## RbIn4 intermetallic (I4/mmm), neutral In vacancy (5-fold site), In-rich limit, 25-atom supercell
r2SCAN+SOC results
remark: doubtful: it includes the strain energy of another functional's geometry
defect formation enthalpy ΔHf: 1.28 eV

## MgY8S4 (magnesium yttrium sulfide) (C2/m), neutral C interstitial, 26-site supercell
DFT-LDA results
near-Fermi-level density of states (DOS, window half-width ≈ 0.4 eV): 0.715 states/eV per atom

## TiMnO4 (titanium manganese oxide) (P2/c), (001) facet, 4.9 Å thin film
PBEsol+U results
remark: not the ground state
maximum spin magnetic moment on a single atom: 3.016 Bohr magnetons

## AlNbO4 (aluminum niobium oxide) (P2/c)
TASK results
remark: doubtful
reciprocal of the direction-averaged inverse hole effective mass: 2.060 mₑ

## Hf9TiN4 (hafnium titanium nitride) (P-1), small pair separation
HSE06 hybrid DFT results
near-Fermi-level density of states (DOS, window half-width ≈ 0.4 eV): 0.399 states/eV per atom

## C15 TiCo2 (Fd-3m), Y substituting for Ti, 1 in 8
r2SCAN+SOC results
near-Fermi-level density of states (DOS, window half-width ≈ 0.4 eV): 1.304 states/eV per atom

## Mo3W3Ir4Ni2 intermetallic (Imm2)
MACE-MPA-0 (machine-learned potential) results
bulk modulus B0: 305 GPa

## Sc2TiInO (scandium titanium indium oxide) (P4/mmm)
HISS results
maximum spin magnetic moment on a single atom: 1.158 Bohr magnetons

## MgPtIn4 intermetallic (I4/mcm), Pt-site Al, 1-in-4 replacement
DFT (PBEsol) results
substitutional energy: 1.95 eV

## LiLa2FeO6 (lithium lanthanum iron oxide) (R-3), O-site Ge, 1-in-24 replacement
HSE06 hybrid DFT results
remark: not the ground state
⟨d⟩ from the doped site to its 2 NNs: 1.803 Å
change in average atomic volume: 11.11 %

## La3Pd2CuAl3 intermetallic (P31m)
DFT (PBEsol) results
unit-cell parameter a: 7.230 Å
unit-cell parameter c: 4.182 Å

## HfCoSi2 (Cmcm), (001) surface, 3.9 Å film
r2SCAN meta-GGA results
electron work function: 4.62 eV

## Ni5As2 (nickel arsenide) (Ibam)
r2SCAN meta-GGA results
ΔHf: -0.21 eV atom⁻¹
experimental value: Ni5As2 (P63cm): formation enthalpy = -251.1 kJ/mol (single crystal, 298.15 K)

## gaspéite (NiCO3)
r2SCAN meta-GGA results
remark: not the ground state
unit-cell parameter a: 4.598 Å
unit-cell parameter c: 14.61 Å
experimental value: a = 4.598, c = 14.723 Å (calcite type, 299 K, X-ray diffraction)

## palmierite-type Sr3V2O8, vanadium-site Sn, 12.5% Sn-doped
DFT (PBEsol) results
total spin magnetic moment of the cell: 0.998 Bohr magnetons

## MgS (magnesium sulfide) (P63mc)
r2SCAN meta-GGA results
theoretical band gap Eg: 4.16 eV

## Pd2AgSn intermetallic (Fm-3m), (110) facet, 9.0 Å thin film
HSE06 hybrid DFT results
remark: doubtful: it includes the strain energy of another functional's geometry
specific surface energy: 1.00 J/m^2

## FrK2CrO4 (I-42m), (100) surface, 9.6 Å film
HSE06 hybrid DFT results
magnetic moment per atom: 0.12 μB per atom

## Ni3Cu intermetallic (Imm2), (100) facet, 4.9 Å thin film
HSE06 hybrid DFT results
remark: doubtful: it includes the strain energy of another functional's geometry
specific surface energy: 1.52 J/m^2

## Ni2CuAl2 intermetallic (R3m), (11-20) facet, 5.3 Å thin film
HSE06 hybrid DFT results
electron work function: 4.26 eV

## Rb3TlTa2S2Br10 (Pmm2)
DFT (PBEsol) results
ΔHf: -1.32 eV atom⁻¹

## SnS (tin sulfide) (I4/m), (100) facet, 5.5 Å thin film
DFT (PBEsol) results
IP: 4.87 eV
experimental value: SnS (orthorhombic (GeS-type, Pnma)): ionisation energy = 4.87 eV ((100) face, XPS secondary cut-off)

## Al6P5Sb (P3m1), Al-site Zn (site 5 of 6), 16.7% Zn-doped
TPSS results
theoretical largest gap near EF: 0.299 eV
theoretical E_LUMO − E_HOMO: 0.000 eV

## NbBr2I2 (Immm), S substituting for I (site 1 of 2), 1 in 16
r2SCAN+rVV10 results
total spin magnetic moment of the cell: 1 Bohr magnetons
maximum spin magnetic moment on a single atom: 0.322 Bohr magnetons